Relaxed structures from a DFT study of interstitial Pd in HfZrO4 (Cmmm)

They can include metastable forms and reference structures, such as a clean host or a free molecule. Learned potentials proposed many of the starting structures, and made any amorphous part.

A periodic cell (Hf12O48PdZr12, charge -2), relaxed in HSE06 with forces of up to 0.19 eV/Å left:
73
Lattice="6.855 -6.8707 0 -6.855 -6.8707 0 0 0 -9.7154" pbc="T T T"
O 1.274 -10.339 -9.652
Hf 3.376 -10.339 -9.705
O -4.752 -6.877 -9.684
O 2.085 -6.912 -9.71
Hf 3.36 -3.413 -9.706
Hf 0.009 -0.025 -9.688
O 1.269 -3.397 -9.642
O -0.034 -12.418 -8.085
Zr -0.092 -10.327 -8.087
O 3.459 -9.009 -8.079
O -3.448 -8.943 -8.091
O -0.053 -8.213 -8.101
Zr -3.387 -6.863 -8.087
Zr 3.415 -6.881 -8.136
O -0.068 -5.537 -8.094
O -3.427 -4.795 -8.084
O 3.453 -4.755 -8.092
Zr -0.129 -3.425 -8.089
O -0.054 -1.329 -8.072
O 2.06 -6.897 -6.564
O 1.294 -3.417 -6.564
O 1.282 -10.359 -6.533
Hf -3.458 -10.244 -6.477
O -4.769 -6.858 -6.499
Hf 0.006 -6.891 -6.49
Hf 6.827 -6.867 -6.457
O 4.746 -6.833 -6.501
O -1.364 -10.293 -6.422
O -2.102 -6.892 -6.437
Hf -3.46 -3.48 -6.438
O -1.353 -3.442 -6.4
O 3.098 -9.028 -4.964
O 3.156 -4.734 -5.011
O 0.01 -12.37 -4.884
Zr 0.052 -10.244 -4.86
Zr 3.394 -6.81 -4.851
O 0.05 -5.557 -4.892
Zr 0.143 -3.477 -4.857
O 0.192 -1.35 -4.912
O -3.439 -9.015 -4.813
O 0.009 -8.18 -4.847
Zr -3.493 -6.934 -4.838
O -3.467 -4.794 -4.825
Pd 5.108 -8.405 -3.846
Hf -0.048 -13.516 -3.19
O 1.307 -10.358 -3.204
Hf 3.393 -10.279 -3.193
O -1.293 -10.21 -3.237
O -2.116 -6.873 -3.238
O 2.04 -6.87 -3.23
O -4.808 -6.836 -3.214
Hf -0.025 -6.809 -3.224
O 4.536 -5.757 -3.223
Hf 3.543 -3.786 -3.204
O -1.294 -3.669 -3.216
O 1.369 -3.502 -3.211
O -3.422 -9.038 -1.655
Zr 3.517 -6.924 -1.734
Zr 0.001 -10.236 -1.585
O -0.012 -8.173 -1.622
Zr -3.451 -6.944 -1.62
O 0.015 -5.532 -1.585
O -3.459 -4.798 -1.604
Zr 0.047 -3.39 -1.616
O 0.135 -1.298 -1.577
O -0.025 -12.362 -1.529
O 3.178 -9.025 -1.5
O 3.196 -4.794 -1.428
O 4.778 -6.92 -0.052
O -1.38 -10.286 -0.018
O -2.092 -6.892 -0.016
Hf 0.038 -6.854 0
O -1.375 -3.412 -0.048

A periodic cell (Hf12O48PdZr12, charge +4), relaxed in DD-RSH-CAM with forces of up to 0.12 eV/Å left:
73
Lattice="6.855 -6.8707 0 -6.855 -6.8707 0 0 0 -9.7154" pbc="T T T"
Hf -6.807 -6.908 -9.672
O -2.129 -6.828 -9.7
Hf -0.123 -6.741 -9.674
Hf -3.325 -3.557 -9.675
O -1.318 -3.47 -9.7
Hf 3.36 -3.39 -9.672
O -1.374 -10.324 -9.625
O 4.783 -6.845 -9.624
O 0.076 -12.349 -8.137
Zr -0.001 -10.23 -8.063
O -3.438 -9.008 -8.056
O 3.417 -9.016 -8.122
O -0.009 -8.153 -8.122
Zr -3.458 -6.916 -8.067
Zr 3.408 -6.94 -8.063
O 0.049 -5.512 -8.092
O -3.497 -4.786 -8.093
O 3.334 -4.82 -8.137
Zr 0.01 -3.381 -8.068
O -0.011 -1.289 -8.056
Hf 0.006 -13.636 -6.479
O -1.302 -10.303 -6.479
O 1.323 -10.24 -6.479
O -4.778 -6.869 -6.479
O -2.111 -6.858 -6.479
Hf -0.018 -6.855 -6.479
O 2.084 -6.929 -6.479
O 4.709 -6.865 -6.478
Hf 3.4 -3.531 -6.478
Hf -3.429 -3.442 -6.479
O -1.336 -3.439 -6.479
O 1.33 -3.428 -6.479
Zr -0.001 -10.228 -4.895
O -3.437 -9.009 -4.901
Zr -3.457 -6.917 -4.89
Zr 3.408 -6.939 -4.894
O 0.05 -5.511 -4.865
O -3.496 -4.786 -4.865
Zr 0.01 -3.381 -4.889
O -0.009 -1.289 -4.902
O 0.073 -12.348 -4.821
O 3.417 -9.015 -4.835
O -0.01 -8.153 -4.835
O 3.332 -4.82 -4.821
O -1.375 -10.323 -3.333
Hf -6.807 -6.908 -3.286
O -2.129 -6.828 -3.258
O 4.782 -6.844 -3.334
Hf -0.122 -6.74 -3.283
Hf -3.324 -3.557 -3.283
O -1.318 -3.469 -3.258
Hf 3.359 -3.39 -3.285
O -4.759 -6.907 -3.231
O 1.311 -3.39 -3.23
O 1.343 -10.027 -2.97
O 2.065 -7.142 -2.969
O -0.126 -12.451 -1.621
Zr -0.373 -10.481 -1.621
O -3.383 -8.985 -1.621
O 3.601 -8.975 -1.621
Pd 1.704 -8.584 -1.621
O -0.193 -8.193 -1.621
Zr -3.452 -6.899 -1.621
Zr 3.783 -6.687 -1.621
O -0.012 -5.517 -1.621
O -3.436 -4.781 -1.621
O 3.53 -4.718 -1.621
Zr 0.005 -3.398 -1.621
O -0.064 -1.313 -1.621
O 1.343 -10.027 -0.273
O 2.066 -7.141 -0.272
O -4.759 -6.907 -0.012
O 1.312 -3.39 -0.011

A periodic cell (Hf12O48PdZr12, charge +3, net moment 1 μB), relaxed in DD-RSH-CAM with forces of up to 0.15 eV/Å left:
73
Lattice="6.855 -6.8707 0 -6.855 -6.8707 0 0 0 -9.7154" pbc="T T T"
O -2.12 -6.827 -9.697
Hf -0.088 -6.75 -9.672
Hf -3.361 -3.548 -9.672
O -1.328 -3.471 -9.697
Hf 3.365 -3.384 -9.676
Hf 0.043 -0.043 -9.677
O -1.377 -10.326 -9.638
O 4.784 -6.843 -9.639
O 0.058 -12.373 -8.127
Zr 0.018 -10.257 -8.083
O -3.441 -8.993 -8.065
O 3.41 -9.004 -8.125
O -0.003 -8.165 -8.125
Zr -3.458 -6.902 -8.07
Zr 3.392 -6.913 -8.083
O 0.029 -5.52 -8.082
O -3.477 -4.778 -8.081
O 3.35 -4.796 -8.128
Zr 0.01 -3.395 -8.071
O -0.008 -1.304 -8.065
Hf -0.016 -13.659 -6.479
O -1.305 -10.307 -6.479
O 1.328 -10.252 -6.478
Hf 3.429 -10.288 -6.478
O -4.779 -6.868 -6.478
O -2.112 -6.87 -6.479
Hf -0.021 -6.88 -6.479
O 2.079 -6.916 -6.48
O 4.712 -6.861 -6.479
Hf 3.424 -3.509 -6.479
O -1.335 -3.427 -6.479
O 1.332 -3.429 -6.479
Zr 0.015 -10.256 -4.874
O -3.44 -8.993 -4.893
Zr -3.457 -6.902 -4.887
Zr 3.39 -6.911 -4.874
O 0.029 -5.519 -4.877
O -3.477 -4.778 -4.876
Zr 0.01 -3.396 -4.887
O -0.007 -1.304 -4.893
O 0.058 -12.372 -4.83
O 3.41 -9.003 -4.832
O -0.002 -8.165 -4.832
O 3.349 -4.795 -4.83
O -1.377 -10.325 -3.318
O -2.12 -6.827 -3.26
O 4.785 -6.843 -3.319
Hf -0.087 -6.749 -3.286
Hf -3.359 -3.547 -3.285
O -1.327 -3.47 -3.26
Hf 3.365 -3.384 -3.281
Hf 0.043 -0.043 -3.281
O -4.756 -6.893 -3.229
O 1.309 -3.404 -3.229
O 1.318 -10.151 -3.061
O 2.091 -7.011 -3.066
O -0.122 -12.466 -1.621
Zr -0.329 -10.491 -1.62
O -3.401 -8.972 -1.621
O 3.6 -8.973 -1.621
Pd 1.704 -8.584 -1.621
O -0.192 -8.195 -1.621
Zr -3.43 -6.888 -1.621
Zr 3.737 -6.677 -1.622
O -0.015 -5.523 -1.621
O -3.433 -4.775 -1.621
O 3.529 -4.703 -1.621
Zr -0.017 -3.41 -1.621
O -0.047 -1.326 -1.621
O 1.317 -10.157 -0.176
O 2.09 -7.017 -0.181
O -4.756 -6.893 -0.014
O 1.309 -3.404 -0.013

A periodic cell (Hf12O48PdZr12, charge +2), relaxed in DD-RSH-CAM with forces of up to 0.19 eV/Å left:
73
Lattice="6.855 -6.8707 0 -6.855 -6.8707 0 0 0 -9.7154" pbc="T T T"
Hf 0.001 -13.706 -9.714
O 2.116 -6.867 -9.675
O 4.759 -6.844 -9.695
O -0.015 -12.417 -8.076
Zr -0.048 -10.303 -8.133
O -3.442 -8.963 -8.149
O 3.487 -8.953 -8.075
O -0.008 -8.191 -8.122
Zr -3.4 -6.855 -8.134
Zr 3.422 -6.836 -8.095
O -0.014 -5.541 -8.124
O -3.425 -4.763 -8.125
O 3.456 -4.74 -8.074
Zr 0.002 -3.448 -8.127
O -0.034 -1.326 -8.113
O 1.371 -10.298 -6.573
Hf -3.438 -10.193 -6.534
O -1.291 -10.144 -6.508
Hf -6.771 -6.941 -6.52
O -4.739 -6.904 -6.508
O -2.107 -6.869 -6.478
O 2.074 -6.909 -6.516
Hf -0.042 -6.833 -6.529
Hf -3.378 -3.488 -6.52
O -1.319 -3.45 -6.482
O 1.33 -3.382 -6.51
O 4.78 -6.673 -6.26
O 0.191 -12.411 -4.865
Zr 0.249 -10.124 -4.929
O -3.44 -8.966 -4.862
O 3.312 -9.038 -4.881
O 0.105 -8.137 -4.858
Zr -3.453 -6.857 -4.856
O 0.015 -5.533 -4.878
Pd 5.138 -5.152 -4.873
O -3.451 -4.773 -4.863
O 3.229 -4.765 -4.878
Zr 0.017 -3.447 -4.885
O 0.003 -1.339 -4.879
Zr 3.173 -7.05 -4.811
O -1.359 -10.504 -3.483
O -2.118 -6.854 -3.258
O -1.33 -3.435 -3.261
O 1.345 -10.267 -3.224
O 4.706 -7.03 -3.232
O -4.768 -6.922 -3.228
O 2.049 -6.876 -3.167
Hf -0.059 -6.815 -3.22
Hf -3.393 -3.474 -3.213
O 1.305 -3.403 -3.232
Hf 3.338 -3.363 -3.223
Hf 0.001 -0.11 -3.211
O -0.038 -12.438 -1.665
O -0.067 -8.222 -1.664
O 3.436 -4.756 -1.663
Zr -0.002 -10.34 -1.643
O -3.402 -8.982 -1.627
O 3.427 -8.985 -1.619
Zr -3.438 -6.858 -1.615
Zr 3.466 -6.872 -1.6
O -0.011 -5.542 -1.614
O -3.422 -4.762 -1.615
Zr -0.037 -3.449 -1.606
O 0.006 -1.339 -1.591
O 1.301 -10.308 -0.065
O -1.338 -10.332 -0.044
Hf 3.414 -10.268 -0.003
O -4.762 -6.851 -0.01
O -2.093 -6.875 -0.018
Hf 0.004 -6.908 -0.019
O 1.326 -3.454 -0.017
Hf 3.419 -3.47 -0.019
O -1.343 -3.429 -0.007

A periodic cell (Hf12O48PdZr12, charge +1, net moment 1 μB), relaxed in DD-RSH-CAM:
73
Lattice="6.855 -6.8707 0 -6.855 -6.8707 0 0 0 -9.7154" pbc="T T T"
Hf -3.416 -10.281 -9.698
O -1.319 -10.31 -9.688
O -4.771 -6.873 -9.713
O -2.115 -6.874 -9.702
Hf -0.016 -6.883 -9.706
O 4.745 -6.862 -9.697
Hf 6.848 -6.866 -9.702
O 1.347 -3.418 -9.712
O 0.022 -12.405 -8.096
Zr 0.055 -10.297 -8.098
O -3.419 -8.962 -8.096
O 3.413 -8.962 -8.106
O 0.017 -8.197 -8.088
Zr 3.375 -6.862 -8.097
Zr -3.419 -6.846 -8.095
O 0.002 -5.548 -8.079
O 3.409 -4.755 -8.098
O -3.426 -4.741 -8.115
Zr -0.005 -3.443 -8.1
O -0.006 -1.327 -8.098
Hf -3.418 -10.294 -6.493
O -1.315 -10.298 -6.497
Hf 3.446 -10.277 -6.488
O -4.772 -6.871 -6.482
O -2.105 -6.898 -6.473
Hf -0.006 -6.88 -6.468
O 4.749 -6.85 -6.506
O -1.31 -3.415 -6.492
O 1.346 -3.415 -6.481
Hf -0.008 -0.008 -6.496
O 1.335 -10.281 -6.445
O 2.101 -6.883 -6.441
O -0.053 -12.42 -4.884
Zr -0.054 -10.349 -4.882
O 3.557 -9.003 -4.858
Zr -3.473 -6.908 -4.882
Zr 3.494 -6.842 -4.879
O -0.046 -5.501 -4.899
O -3.396 -4.794 -4.918
O 3.492 -4.746 -4.885
Zr 0.037 -3.384 -4.887
O -3.425 -8.982 -4.849
O -0.008 -8.171 -4.788
O -0.006 -1.31 -4.848
Hf -3.279 -3.64 -3.258
Hf 0.003 -13.702 -3.234
O 1.336 -10.592 -3.236
O -1.33 -10.301 -3.244
Pd 1.715 -8.58 -3.239
O -4.773 -6.855 -3.235
O 4.76 -6.858 -3.235
O -2.154 -6.765 -3.244
Hf -0.146 -6.649 -3.22
O 2.094 -6.567 -3.242
O -1.271 -3.524 -3.234
Hf 3.427 -3.458 -3.244
O 1.348 -3.433 -3.243
O 3.439 -8.988 -1.69
O -0.062 -12.413 -1.594
Zr -0.064 -10.317 -1.599
O -3.419 -8.978 -1.63
O -0.126 -8.156 -1.621
Zr -3.462 -6.904 -1.592
Zr 3.485 -6.81 -1.597
O -0.029 -5.494 -1.561
O -3.379 -4.787 -1.58
O 3.483 -4.739 -1.594
Zr 0.048 -3.38 -1.597
O 0.001 -1.307 -1.63
O 1.33 -10.276 -0.037
Hf 3.437 -10.279 -0.01
O 2.095 -6.878 -0.034
O -1.32 -3.39 -0.005

A periodic cell (Hf12O48PdZr12), relaxed in DD-RSH-CAM with forces of up to 0.24 eV/Å left:
73
Lattice="6.855 -6.8707 0 -6.855 -6.8707 0 0 0 -9.7154" pbc="T T T"
Hf -3.428 -10.287 -9.704
O -1.333 -10.346 -9.685
O -2.123 -6.822 -9.693
O 4.756 -6.829 -9.685
O -1.308 -3.476 -9.694
Hf -0.004 -0.017 -9.704
O 0.017 -12.425 -8.093
Zr 0.032 -10.31 -8.095
O -3.426 -8.965 -8.1
O 3.419 -8.973 -8.112
O 0.004 -8.199 -8.112
Zr -3.442 -6.853 -8.096
Zr 3.391 -6.863 -8.094
O -0.009 -5.549 -8.082
O -3.422 -4.754 -8.083
O 3.406 -4.75 -8.092
Zr 0.011 -3.45 -8.094
O -0.006 -1.339 -8.1
Hf -3.405 -10.302 -6.482
O -1.317 -10.312 -6.491
O 1.339 -10.294 -6.464
Hf 3.441 -10.28 -6.482
O -4.777 -6.869 -6.474
O -2.12 -6.892 -6.486
Hf -0.02 -6.894 -6.48
O 2.083 -6.88 -6.465
O 4.741 -6.864 -6.491
Hf 6.829 -6.871 -6.483
O -1.312 -3.411 -6.485
O 1.346 -3.434 -6.474
O -0.048 -12.432 -4.879
Zr -0.006 -10.313 -4.858
O -3.427 -8.972 -4.852
O 3.465 -8.989 -4.856
O -0.043 -8.185 -4.856
Zr -3.453 -6.874 -4.87
Zr 3.429 -6.86 -4.861
O -0.048 -5.532 -4.892
O -3.38 -4.771 -4.894
O 3.47 -4.743 -4.878
Zr 0.023 -3.428 -4.87
O -0.004 -1.33 -4.852
O 1.329 -10.577 -3.305
O -2.134 -6.813 -3.255
Hf -0.079 -6.784 -3.258
O 2.097 -6.607 -3.301
Hf -3.355 -3.521 -3.258
O -1.298 -3.49 -3.255
Hf 0.004 -13.736 -3.248
O -1.335 -10.307 -3.244
O -4.769 -6.866 -3.236
O 4.758 -6.867 -3.245
O 1.339 -3.436 -3.236
Hf 3.42 -3.437 -3.248
Pd 1.705 -8.595 -2.437
O -0.062 -12.439 -1.604
Zr -0.073 -10.374 -1.602
O -3.422 -8.972 -1.623
O 3.684 -8.987 -1.564
O -0.264 -8.185 -1.56
Zr -3.429 -6.883 -1.611
Zr 3.493 -6.803 -1.603
O -0.008 -5.527 -1.614
O -3.422 -4.775 -1.613
O 3.485 -4.736 -1.606
Zr -0.002 -3.42 -1.613
O -0.009 -1.331 -1.623
O 1.325 -10.342 0
O -4.77 -6.873 -0.01
Hf -0.021 -6.854 -0.005
O 2.098 -6.832 -0.001
Hf -3.413 -3.45 -0.003
O 1.338 -3.432 -0.01

A periodic cell (Hf12O48PdZr12, charge -1, net moment 1 μB), relaxed in DD-RSH-CAM with forces of up to 0.18 eV/Å left:
73
Lattice="6.855 -6.8707 0 -6.855 -6.8707 0 0 0 -9.7154" pbc="T T T"
O 1.347 -10.353 -9.68
Hf -3.414 -10.303 -9.711
O -1.33 -10.349 -9.68
Hf 6.839 -6.871 -9.71
O -2.137 -6.793 -9.682
Hf -0.026 -6.845 -9.713
O 2.078 -6.825 -9.684
O 4.753 -6.825 -9.675
Hf -3.404 -3.459 -9.714
O -1.292 -3.513 -9.679
O 0.023 -12.428 -8.087
Zr 0.029 -10.307 -8.1
O -3.428 -8.963 -8.107
O 3.428 -8.978 -8.108
O -0.006 -8.197 -8.109
Zr -3.455 -6.855 -8.094
Zr 3.393 -6.869 -8.098
O -0.013 -5.542 -8.068
O -3.416 -4.764 -8.066
O 3.398 -4.748 -8.089
Zr 0.024 -3.449 -8.09
O -0.002 -1.34 -8.107
Hf -3.405 -10.293 -6.482
O -1.327 -10.317 -6.507
O 1.338 -10.294 -6.465
Hf 3.438 -10.285 -6.473
O -4.781 -6.869 -6.467
O -2.123 -6.894 -6.486
Hf -0.018 -6.89 -6.476
O 2.082 -6.88 -6.464
O 4.748 -6.857 -6.504
Hf 6.826 -6.882 -6.481
O -1.31 -3.411 -6.487
O 1.349 -3.433 -6.464
O -0.073 -12.443 -4.889
Zr -0.023 -10.32 -4.865
O -3.429 -8.97 -4.851
O 3.485 -8.976 -4.879
O -0.06 -8.197 -4.877
Zr -3.447 -6.866 -4.863
Zr 3.441 -6.855 -4.866
O -0.058 -5.535 -4.892
O -3.377 -4.77 -4.89
O 3.496 -4.732 -4.889
Zr 0.011 -3.435 -4.863
O -0.002 -1.335 -4.851
O 1.323 -10.619 -3.366
O 2.097 -6.554 -3.361
O -2.131 -6.827 -3.253
O -1.302 -3.476 -3.254
Hf -0.002 -13.726 -3.247
O -1.336 -10.295 -3.245
O -4.769 -6.872 -3.236
O 4.759 -6.88 -3.246
Hf -0.06 -6.809 -3.249
Hf -3.377 -3.487 -3.248
O 1.336 -3.433 -3.237
Hf 3.424 -3.449 -3.244
Pd 1.713 -8.581 -2.484
O -0.032 -12.435 -1.609
Zr -0.028 -10.336 -1.609
O -3.426 -8.974 -1.621
Zr -3.423 -6.882 -1.612
Zr 3.46 -6.841 -1.608
O -0.002 -5.525 -1.618
O -3.435 -4.777 -1.619
O 3.459 -4.742 -1.608
Zr -0.011 -3.42 -1.612
O -0.008 -1.328 -1.621
O 3.772 -9.008 -1.515
O -0.331 -8.165 -1.523
O -4.774 -6.875 -0.01
O 1.341 -3.429 -0.011

A periodic cell (Hf12O48PdZr12, charge -2), relaxed in DD-RSH-CAM with forces of up to 0.13 eV/Å left:
73
Lattice="6.855 -6.8707 0 -6.855 -6.8707 0 0 0 -9.7154" pbc="T T T"
O 1.274 -10.336 -9.659
Hf 3.383 -10.337 -9.703
O -4.754 -6.88 -9.69
Hf 0.033 -6.859 -9.71
O 2.084 -6.907 -9.701
Hf 3.367 -3.409 -9.704
Hf 0.002 -0.028 -9.692
O 1.272 -3.401 -9.648
O -0.034 -12.423 -8.087
Zr -0.079 -10.332 -8.087
O 3.454 -9.007 -8.081
O -3.448 -8.943 -8.087
O -0.051 -8.215 -8.096
Zr -3.399 -6.86 -8.088
Zr 3.415 -6.88 -8.13
O -0.065 -5.541 -8.095
O -3.431 -4.796 -8.086
O 3.449 -4.751 -8.094
Zr -0.112 -3.428 -8.086
O -0.054 -1.329 -8.074
O 2.062 -6.892 -6.56
O 1.294 -3.424 -6.551
O 1.278 -10.359 -6.526
Hf -3.454 -10.247 -6.477
O -4.766 -6.859 -6.493
Hf 0.003 -6.889 -6.491
Hf 6.824 -6.872 -6.457
O 4.74 -6.835 -6.497
O -1.356 -10.294 -6.43
O -2.109 -6.89 -6.444
Hf -3.459 -3.478 -6.444
O -1.346 -3.443 -6.411
O 3.105 -9.037 -4.97
O 3.171 -4.73 -5.007
O 0.007 -12.377 -4.878
Zr 0.047 -10.247 -4.86
O 0.004 -8.182 -4.851
O 0.046 -5.559 -4.889
Zr 0.133 -3.474 -4.854
O 0.19 -1.348 -4.918
O -3.433 -9.011 -4.826
Zr -3.486 -6.931 -4.837
Zr 3.389 -6.806 -4.844
O -3.464 -4.789 -4.827
Pd 5.099 -8.388 -3.856
Hf -0.041 -13.53 -3.191
O 1.303 -10.35 -3.206
Hf 3.393 -10.269 -3.197
O -1.288 -10.225 -3.235
O -2.12 -6.873 -3.235
O 2.035 -6.868 -3.232
O -4.8 -6.838 -3.215
Hf -0.028 -6.816 -3.226
O 4.514 -5.755 -3.217
Hf 3.544 -3.778 -3.205
O -1.287 -3.647 -3.211
O 1.361 -3.508 -3.214
Zr 3.506 -6.916 -1.735
Zr 0 -10.24 -1.586
O -3.418 -9.033 -1.646
O -0.012 -8.176 -1.619
Zr -3.449 -6.94 -1.619
O 0.012 -5.542 -1.584
O -3.46 -4.791 -1.606
Zr 0.047 -3.398 -1.618
O 0.122 -1.303 -1.574
O -0.021 -12.37 -1.539
O 3.191 -9.03 -1.496
O 3.204 -4.78 -1.431
O 4.768 -6.913 -0.051
O -1.369 -10.289 -0.014
O -2.101 -6.89 -0.012
O -1.363 -3.418 -0.037

A periodic cell (Hf12O48PdZr12, charge +1, net moment 1 μB), relaxed in HSE06:
73
Lattice="6.855 -6.8707 0 -6.855 -6.8707 0 0 0 -9.7154" pbc="T T T"
O -1.348 -10.338 -9.682
Hf -6.842 -6.865 -9.707
O 4.767 -6.851 -9.679
O -4.75 -6.842 -9.711
O -3.459 -8.942 -8.163
Zr 0.05 -10.273 -8.123
O 3.362 -8.986 -8.124
O 0.054 -8.199 -8.123
Zr 3.365 -6.887 -8.119
Zr -3.376 -6.83 -8.119
O 0.008 -5.561 -8.084
O -3.431 -4.758 -8.086
O 3.281 -4.734 -8.096
Zr -0.042 -3.487 -8.125
O 0.048 -1.374 -8.142
O 0.024 -12.444 -8.029
O 1.329 -10.316 -6.483
Hf 3.421 -10.278 -6.483
Hf -3.583 -10.095 -6.497
O -1.349 -10.014 -6.475
O 4.774 -7.181 -6.481
O -4.697 -6.977 -6.483
O -2.072 -6.89 -6.473
Hf 0.004 -6.917 -6.473
O 2.096 -6.878 -6.473
Pd 5.14 -5.162 -6.478
O -1.358 -3.434 -6.483
O 1.267 -3.347 -6.472
Hf 0.152 -0.229 -6.458
O 0.143 -12.46 -4.859
O 0.001 -5.565 -4.869
O -3.438 -4.763 -4.872
O 3.401 -4.75 -4.927
Zr 0.059 -10.307 -4.837
O 3.371 -8.995 -4.833
O -3.478 -8.949 -4.814
O 0.063 -8.208 -4.832
Zr 3.374 -6.921 -4.833
Zr -3.388 -6.836 -4.83
Zr -0.054 -3.493 -4.836
O 0.029 -1.381 -4.792
O -1.342 -10.343 -3.277
O 4.773 -6.856 -3.273
O 1.319 -10.306 -3.207
Hf -6.833 -6.862 -3.227
O -4.74 -6.867 -3.224
O -2.076 -6.869 -3.235
Hf 0.012 -6.879 -3.224
O 2.109 -6.875 -3.215
Hf -3.445 -3.459 -3.221
O -1.356 -3.454 -3.235
O 1.319 -3.482 -3.245
Hf 3.412 -3.459 -3.248
O -0.016 -12.414 -1.61
Zr -0.062 -10.314 -1.62
O -3.429 -8.996 -1.638
O 3.447 -8.983 -1.622
O -0.022 -8.211 -1.618
Zr -3.431 -6.894 -1.616
Zr 3.487 -6.881 -1.619
O 0.007 -5.543 -1.621
O -3.437 -4.78 -1.619
O 3.441 -4.78 -1.63
Zr 0.001 -3.43 -1.624
O -0.001 -1.328 -1.602
O 1.316 -10.319 -0.025
Hf 3.413 -10.315 -0.016
O -2.074 -6.87 -0.005
Hf 0.014 -6.864 -0.019
O 2.106 -6.889 -0.033
O -1.354 -3.454 -0.005
O 1.31 -3.457 -0.016
Hf 3.403 -3.462 -0.013

A periodic cell (Hf12O48PdZr12, charge +1, net moment 1 μB), relaxed in DD-RSH-CAM with forces of up to 0.12 eV/Å left:
73
Lattice="6.855 -6.8707 0 -6.855 -6.8707 0 0 0 -9.7154" pbc="T T T"
O -1.339 -10.333 -9.686
Hf -6.846 -6.864 -9.705
O 4.758 -6.857 -9.684
O -4.748 -6.844 -9.712
O -3.459 -8.947 -8.157
Zr 0.056 -10.264 -8.124
O 3.367 -8.994 -8.122
O 0.051 -8.193 -8.121
Zr 3.36 -6.899 -8.122
Zr -3.383 -6.835 -8.12
O 0.004 -5.56 -8.086
O -3.429 -4.76 -8.087
O 3.299 -4.736 -8.096
Zr -0.038 -3.485 -8.124
O 0.044 -1.37 -8.139
O 0.015 -12.443 -8.031
O 1.328 -10.315 -6.482
Hf 3.426 -10.285 -6.483
Hf -3.582 -10.099 -6.495
O -1.334 -10.018 -6.476
O 4.759 -7.176 -6.48
O -4.698 -6.972 -6.482
O -2.08 -6.887 -6.474
Hf -0.001 -6.909 -6.473
O 2.097 -6.88 -6.474
Pd 5.14 -5.162 -6.478
O -1.35 -3.436 -6.482
O 1.268 -3.351 -6.473
Hf 0.152 -0.225 -6.461
O 0.125 -12.459 -4.859
O -0.001 -5.563 -4.868
O -3.435 -4.764 -4.87
O 3.409 -4.751 -4.924
Zr 0.065 -10.295 -4.834
O -3.474 -8.953 -4.817
O 3.374 -9.002 -4.834
O 0.058 -8.2 -4.833
Zr 3.369 -6.931 -4.831
Zr -3.392 -6.839 -4.831
Zr -0.047 -3.489 -4.835
O 0.029 -1.376 -4.798
O -1.333 -10.337 -3.272
O 4.764 -6.862 -3.269
O 1.32 -10.305 -3.21
Hf -6.837 -6.861 -3.23
O -4.739 -6.866 -3.225
O -2.085 -6.871 -3.236
Hf 0.007 -6.876 -3.223
O 2.108 -6.877 -3.218
Hf -3.439 -3.46 -3.22
O -1.347 -3.452 -3.236
O 1.318 -3.479 -3.243
Hf 3.416 -3.46 -3.25
O -0.019 -12.416 -1.61
Zr -0.052 -10.311 -1.619
O -3.429 -9 -1.637
O 3.449 -8.989 -1.622
O -0.024 -8.206 -1.618
Zr -3.435 -6.897 -1.617
Zr 3.477 -6.884 -1.62
O 0.005 -5.543 -1.621
O -3.435 -4.78 -1.619
O 3.444 -4.779 -1.63
Zr 0.005 -3.427 -1.623
O -0.002 -1.323 -1.603
O 1.317 -10.317 -0.022
O -2.083 -6.871 -0.004
Hf 0.009 -6.864 -0.019
O 2.105 -6.889 -0.03
O -1.345 -3.453 -0.004
O 1.309 -3.458 -0.015
Hf 3.407 -3.463 -0.01
Hf -3.437 -3.447 -0.016

A periodic cell (Hf12O48PdZr12, charge +3, atomic moments summing to 0.9 μB), relaxed in r2SCAN with forces of up to 0.14 eV/Å left:
73
Lattice="6.855 -6.8707 0 -6.855 -6.8707 0 0 0 -9.7154" pbc="T T T"
O -0.028 -12.442 -8.064
Zr -0.043 -10.34 -8.11
O -3.39 -8.959 -8.12
O 3.494 -8.945 -8.067
O -0.089 -8.223 -8.067
Zr -3.418 -6.83 -8.125
Zr 3.447 -6.827 -8.111
O -0.014 -5.561 -8.133
O -3.432 -4.737 -8.134
O 3.436 -4.726 -8.064
Zr -0.03 -3.468 -8.125
O -0.058 -1.337 -8.119
O 1.383 -10.276 -6.573
O 2.025 -6.892 -6.571
Hf -3.502 -10.183 -6.528
O -4.777 -6.915 -6.504
O -2.11 -6.835 -6.462
Hf -0.069 -6.817 -6.519
Hf -3.378 -3.481 -6.52
O -1.337 -3.462 -6.462
O 1.331 -3.382 -6.504
Hf 0.057 -0.114 -6.528
O -1.34 -10.422 -6.309
O 4.749 -6.743 -6.306
O 0.205 -12.405 -4.859
Zr 0.34 -10.113 -4.861
O -3.431 -8.968 -4.859
O 3.299 -9.04 -4.859
O 0.108 -8.129 -4.859
Zr 3.069 -7.056 -4.859
Zr -3.46 -6.848 -4.859
O 0.044 -5.541 -4.859
Pd 5.132 -5.149 -4.86
O -3.491 -4.757 -4.86
O 3.204 -4.763 -4.86
Zr 0.014 -3.449 -4.86
O -0.016 -1.329 -4.86
O -1.341 -10.426 -3.413
O 4.748 -6.747 -3.41
O -2.11 -6.835 -3.257
O -1.337 -3.462 -3.257
Hf -3.503 -10.184 -3.192
O -4.777 -6.916 -3.215
Hf -0.069 -6.817 -3.199
Hf -3.378 -3.481 -3.199
O 1.33 -3.383 -3.215
Hf 0.056 -0.114 -3.191
O 1.383 -10.277 -3.148
O 2.026 -6.893 -3.147
O -0.028 -12.442 -1.655
O 3.496 -8.946 -1.652
O -0.087 -8.223 -1.652
O 3.436 -4.726 -1.655
Zr -0.04 -10.341 -1.609
O -3.39 -8.96 -1.6
Zr -3.418 -6.83 -1.594
Zr 3.45 -6.829 -1.608
O -0.016 -5.561 -1.585
O -3.434 -4.736 -1.585
Zr -0.03 -3.467 -1.594
O -0.059 -1.338 -1.599
Hf -0.002 -13.719 -0.001
O -1.365 -10.352 -0.003
O 1.302 -10.29 -0.002
Hf 3.409 -10.225 -0.002
O -4.785 -6.866 -0.002
O -2.079 -6.864 -0.002
Hf -0.002 -6.942 -0.002
O 2.105 -6.878 -0.002
O 4.772 -6.816 -0.001
O -1.369 -3.433 -0.002
O 1.337 -3.432 -0.002
Hf 3.408 -3.449 -0.002
